Computed values

* Bi2Se3 [R-3m], at 2 GPa: hybrid DFT (HSE06) density of states within about 0.2 eV of the Fermi energy 0.129 states/eV per atom
* K3SeF [Pm-3m, cubic]: PBEsol+D3(BJ) bulk modulus B_0 29 GPa
* ZrPtSi [P-62m, hexagonal]: DFT (PBEsol) mean atomic volume 16.1 A^3/atom [measured: ZrPtSi (Pnma): volume = 16.17 Å³/atom (295 K, diffraction)]
* Au4AgSb [Cmmm, orthorhombic]: r²SCAN+SOC density of states within about 0.2 eV of the Fermi energy 0.310 states/eV per atom
* Sr2P2O5 [Immm]: DFT (r2SCAN) mean atomic volume 19.6 A^3/atom
* Y5Rh2O12 [C2/m, monoclinic]: r²SCAN+rVV10 net magnetic moment μ 0.16 μB per atom
* Pd5In [C2/m, monoclinic]: hybrid DFT (HSE06) density of states within about 0.2 eV of the Fermi energy 0.412 states/eV per atom
* Ta6WSi [Pm-3, cubic]: hybrid DFT (HSE06) lowest Γ-point phonon frequency excluding acoustic modes (imaginary reported as negative) 93.51 cm⁻¹
* Sc6BC [P2/m, monoclinic], (001) in-plane biaxial strain of +1.6%: DFT-LDA density of states within about 0.2 eV of the Fermi energy 1.318 states/eV per atom
* Nb4W2Mo3 [P-3m1]: DFT (r2SCAN) mean atomic volume 16.7 A^3/atom
* MgSb2O6 [P-421m, tetragonal], in the unit cell of MgBi2O6: B1WC calculated minimum direct energy gap 1.060 eV [measured: unstrained MgSb2O6 (P42/mnm): optical gap = 4.3 eV (powder, optical)]
* TaWCo6 [Pmm2], +2% biaxial strain in the (001) plane: MS-PBEl density of states within about 0.2 eV of the Fermi energy 0.594 states/eV per atom, DOS spin polarization near E_F -2.71 %, largest on-site spin moment 1.219 Bohr magnetons